DFT results

ordered AlP0.5As0.5 in R3m, #160 / PET-MAD-S 1.6 (machine-learned potential) / G_VRH: 43.33 GPa / VRH Young's modulus: 108.5 GPa / elastic modulus C11: 139.0 GPa / elastic modulus C12: 44.16 GPa / elastic modulus C13: 34.96 GPa / elastic modulus C33: 149.5 GPa
ordered ZnSe0.5Te0.5 in R3m, #160 / DFT (LDA) / G_VRH: 24.33 GPa / VRH Young's modulus: 64.43 GPa / elastic modulus C11: 99.27 GPa / elastic modulus C12: 44.49 GPa / elastic modulus C13: 39.45 GPa
tantalum arsenide in I41md, #109 / DFT-PBE / G_VRH: 88.69 GPa / VRH Young's modulus: 227.7 GPa / elastic modulus C11: 286.7 GPa / elastic modulus C12: 150.6 GPa / elastic modulus C13: 119.8 GPa / elastic modulus C33: 239.7 GPa
wurtzite SiGe in P63mc / DFT-r2SCAN / G_VRH: 62.77 GPa / VRH Young's modulus: 151.1 GPa / energy difference ΔE with respect to the zincblende phase: 14.37 meV atom⁻¹
PbSi5C4Ge2 in Pmm2 / PET-OMat-S (machine-learned potential) / G_VRH: 70.60 GPa / VRH Young's modulus: 177.8 GPa
Fe3Co2Ni in P4/mmm / PET-OMat-S (machine-learned potential) / G_VRH: 36.17 GPa / VRH Young's modulus: 101.1 GPa / elastic modulus C11: 171.7 GPa / elastic modulus C12: 170.9 GPa / elastic modulus C13: 150.7 GPa / elastic modulus C33: 184.4 GPa
3C-silver / EAM (force field) / G_VRH: 29.86 GPa / VRH Young's modulus: 81.77 GPa / elastic modulus C11: 124.8 GPa / elastic modulus C12: 93.82 GPa / elastic modulus C44: 46.28 GPa; vs measured: shear modulus 30.3 GPa (fcc), Young's modulus 75.8 GPa (fcc), C11 124 GPa (fcc, 298 K), C12 93 GPa (single crystal, 300 K), C44 46 GPa (fcc, single crystal)
SrPbTi2O6 in Pmm2 / SevenNet-l3i5 (machine-learned potential) / G_VRH: 36.31 GPa / VRH Young's modulus: 88.58 GPa / Poisson's ratio from the Hill-averaged bulk and shear moduli: 0.220 / vL (polycrystal): 4.182 km s⁻¹ / S-wave velocity of the polycrystalline material: 2.506 km s⁻¹ / elastic Debye temperature θD: 342.7 K
tin nitride in I-43d, #220 / DFT-PBEsol / G_VRH: 40.10 GPa / VRH Young's modulus: 102.4 GPa / energy difference ΔE with respect to the P31c phase: 4.06 meV atom⁻¹ / Poisson's ratio from the Hill-averaged bulk and shear moduli: 0.277 / Vickers hardness (empirical model): 6.055 GPa; vs measured: Sn3N4 (Fd-3m): Vickers hardness 11 GPa (load 1 N); Sn3N4 (γ, spinel, Fd-3m): shear modulus 64 GPa (nanoindentation)
Co1 Ni2 Pt1 in R3m, #160 / EAM (force field) / G_VRH: 60.88 GPa / VRH Young's modulus: 164.1 GPa / elastic modulus C11: 279.0 GPa / elastic modulus C12: 142.2 GPa / elastic modulus C13: 120.9 GPa / elastic modulus C33: 290.7 GPa
Be4PdZn in F-43m / PET-OMat-S (machine-learned potential) / G_VRH: 108.5 GPa / VRH Young's modulus: 259.4 GPa / elastic modulus C11: 283.4 GPa / elastic modulus C12: 70.89 GPa / elastic modulus C44: 110.0 GPa
Ag1 Li3 in Fm-3m, #225 / PET-MAD-S 1.6 (machine-learned potential) / G_VRH: 8.48 GPa / VRH Young's modulus: 22.90 GPa / elastic modulus C11: 27.82 GPa / elastic modulus C12: 24.36 GPa / elastic modulus C44: 20.70 GPa / Poisson's ratio from the Hill-averaged bulk and shear moduli: 0.350
Be1 Hg1 Te4 Zn2 in I-42m, #121 / PET-OMat-S+D3(BJ) (machine-learned potential) / G_VRH: 21.88 GPa / VRH Young's modulus: 57.18 GPa / highest phonon frequency at q = 0 for the cell used in the calculation: 446.4 cm-1 / ΔE relative to the Pmm2 ordered structure (29% unlike pairs): -0.231 meV atom⁻¹
ordered CuSn0.5Ge0.5O3 in R3, #146 / DFT-PBEsol / G_VRH: 61.43 GPa / VRH Young's modulus: 166.7 GPa / elastic modulus C11: 301.7 GPa / elastic modulus C12: 169.7 GPa / elastic modulus C13: 135.1 GPa / elastic modulus C33: 268.8 GPa
ordered In0.5Ga0.5N in P-4m2, #115 / DFT (LDA) / G_VRH: 77.10 GPa / VRH Young's modulus: 201.0 GPa / elastic modulus C11: 299.7 GPa / elastic modulus C12: 66.84 GPa / elastic modulus C13: 141.1 GPa
Bi1 K2 Sb1 Te4 in C2/m, #12, cell parameters taken from Tl2BiSbTe4 / DFT-PBEsol / G_VRH: 18.93 GPa / VRH Young's modulus: 48.81 GPa / Poisson's ratio from the Hill-averaged bulk and shear moduli: 0.289 / vL (polycrystal): 3.324 km s⁻¹ / S-wave velocity of the polycrystalline material: 1.811 km s⁻¹
ordered In0.125Ga0.625Al0.25P in Cm, #8 / PET-OMat-S+D3(BJ) (machine-learned potential) / G_VRH: 44.93 GPa / VRH Young's modulus: 113.6 GPa / Poisson's ratio from the Hill-averaged bulk and shear moduli: 0.265 / Vickers hardness (empirical model): 6.784 GPa / vL (polycrystal): 6.070 km s⁻¹ / S-wave velocity of the polycrystalline material: 3.434 km s⁻¹
Al1 As2 Ga2 Sb1 in P3m1, #156 / PET-MAD-S 1.6 (machine-learned potential) / G_VRH: 34.77 GPa / VRH Young's modulus: 86.96 GPa / elastic modulus C11: 107.8 GPa / elastic modulus C12: 33.91 GPa / elastic modulus C13: 29.03 GPa / elastic modulus C33: 123.5 GPa
LaBi in Fm-3m / PET-OMat-S (machine-learned potential) / G_VRH: 22.64 GPa / VRH Young's modulus: 58.41 GPa / elastic modulus C11: 111.0 GPa / elastic modulus C12: 14.09 GPa / elastic modulus C44: 12.84 GPa
In3SbSeTe5 in Cm / PET-OMAD-S (machine-learned potential) / G_VRH: 10.36 GPa / VRH Young's modulus: 28.32 GPa / Poisson's ratio from the Hill-averaged bulk and shear moduli: 0.367 / vL (polycrystal): 2.709 km s⁻¹ / S-wave velocity of the polycrystalline material: 1.242 km s⁻¹ / elastic Debye temperature θD: 135.2 K
hexagonal-diamond germanium / PET-MAD-S 1.6 (machine-learned potential) / G_VRH: 37.99 GPa / VRH Young's modulus: 94.01 GPa / elastic modulus C11: 114.6 GPa / elastic modulus C12: 38.59 GPa / elastic modulus C13: 22.76 GPa / elastic modulus C33: 139.2 GPa; vs measured: Ge (Fd-3m): shear modulus 56.4 GPa (treated as isotropic solid), Young's modulus 129 GPa
ordered HgSe0.5Te0.5 in P3m1, #156 / PET-OMat-S (machine-learned potential) / G_VRH: 13.09 GPa / VRH Young's modulus: 34.98 GPa / elastic modulus C11: 53.71 GPa / elastic modulus C12: 29.62 GPa / elastic modulus C13: 22.60 GPa / elastic modulus C33: 62.91 GPa
MgS in F-43m / DFT-PBE / G_VRH: 19.75 GPa / VRH Young's modulus: 53.01 GPa / elastic modulus C11: 70.17 GPa / elastic modulus C12: 48.65 GPa / elastic modulus C44: 29.64 GPa
Au1 Rb5 Sb2 in R-3m, #166 / MACE-MPA-0 (machine-learned potential) / G_VRH: 4.37 GPa / VRH Young's modulus: 11.99 GPa / elastic modulus C11: 25.85 GPa / elastic modulus C12: 12.59 GPa / elastic modulus C13: 6.73 GPa / elastic modulus C33: 38.68 GPa
ordered TiW0.5Mo0.5Al6 in P4/mmm, #123 / EAM (force field) (remark: doubtful: it relaxed to a cell whose proportions differ from the given one's by over 8%) / G_VRH: 22.93 GPa / VRH Young's modulus: 61.50 GPa / elastic modulus C11: 88.83 GPa / elastic modulus C12: 58.16 GPa / elastic modulus C13: 52.39 GPa / elastic modulus C33: 78.75 GPa
cubic germanium selenide / DFT (LDA) / G_VRH: 49.22 GPa / VRH Young's modulus: 119.7 GPa / elastic modulus C11: 195.8 GPa / elastic modulus C12: 7.40 GPa / elastic modulus C44: 30.87 GPa / Poisson's ratio from the Hill-averaged bulk and shear moduli: 0.216
ordered CdSe0.5Te0.5 in P3m1, #156 / Stillinger-Weber (force field) / G_VRH: 24.31 GPa / VRH Young's modulus: 62.29 GPa / energy difference ΔE with respect to the P-4m2 phase: 6.38 meV atom⁻¹
Al3AsSb2 in P3m1 / PET-OMat-S (machine-learned potential) / G_VRH: 30.16 GPa / VRH Young's modulus: 76.09 GPa / elastic modulus C11: 95.95 GPa / elastic modulus C12: 36.51 GPa / elastic modulus C13: 25.03 GPa / elastic modulus C33: 113.6 GPa
ordered AlP0.25As0.75 in Pmm2, #25 / DFT-PBEsol / G_VRH: 40.90 GPa / VRH Young's modulus: 104.0 GPa / Poisson's ratio from the Hill-averaged bulk and shear moduli: 0.271 / Vickers hardness (empirical model): 6.176 GPa / vL (polycrystal): 6.200 km s⁻¹
Al2 Cd1 Se2 Te2 in C2, #5 / SevenNet-0 (machine-learned potential) / G_VRH: 13.47 GPa / VRH Young's modulus: 34.69 GPa
Cl12 Cs4 Ge1 Hf1 in R-3m, #166 / PET-OMat-S (machine-learned potential) / G_VRH: 4.36 GPa / VRH Young's modulus: 11.24 GPa / elastic modulus C11: 14.75 GPa / elastic modulus C12: 5.87 GPa / elastic modulus C13: 5.54 GPa / elastic modulus C33: 16.17 GPa
YScAl2N4 in P2/m / SevenNet-l3i5 (machine-learned potential) / G_VRH: 63.75 GPa / VRH Young's modulus: 171.5 GPa / Poisson's ratio from the Hill-averaged bulk and shear moduli: 0.345 / vL (polycrystal): 7.574 km s⁻¹ / S-wave velocity of the polycrystalline material: 3.684 km s⁻¹ / elastic Debye temperature θD: 558.0 K